Computed values

Compound, Symmetry, Case, Theory, Remark, Result, experimental value
EuVO4, I41/amd, -, r²SCAN+D3, -, computed bandgap 0.52 eV, -
C15 ZrMo2, Fd-3m, on the r2SCAN structure, RPA, -, energy required to separate the solid into free neutral atoms 6.34 eV atom⁻¹, -
Be, P63/mmc, -, rev-vdW-DF2, -, C33 382 GPa; C44 167 GPa; C66 141 GPa, "C33 336.4 GPa (hcp, single crystal), C44 162.5 GPa (single crystal, 298 K, adiabatic), C66 132.8 GPa"
magnesium chromite (MgCr2O4), Fd-3m, -, AM05, -, m_spin(Cr) 2.30 μ_B, "ordered moment 2.2 μB (spinel, for Cr)"
rhombohedral KIO3, R3m, -, HSE06, -, computed bandgap 3.95 eV, "KIO3 (P1): optical gap 4.02 eV (single crystal, 298 K, optical absorption edge)"
sulvanite Cu3NbS4, P-43m, -, r²SCAN+rVV10, -, E_f -0.69 eV atom⁻¹, -
BeI2, I41/acd, -, B3LYP, it relaxed far from the starting structure, computed bandgap 5.64 eV, -
Mn-Ir-Sn compound MnIrSn, F-43m, -, r²SCAN+rVV10, in its own antiferromagnetic order, net spin moment 0.00 μB per atom, -
LiBa4Ta3O12, P63mc, -, HSE06+D3, -, E_f -3.16 eV atom⁻¹, -
calcium manganese oxide (CaMn2O4), Pbcm, -, vdW-DF2, -, atomic volume 11.8 Å^3/atom, "volume 10.91 Å³/atom (300 K, diffraction)"
ScSI, Pmmn, -, r²SCAN0, -, computed bandgap 3.75 eV, -
bismuth oxyselenide (Bi2O2Se), I4/mmm, -, PBEsol, -, atomic volume 18.2 Å^3/atom, volume 18.49 Å³/atom (diffraction)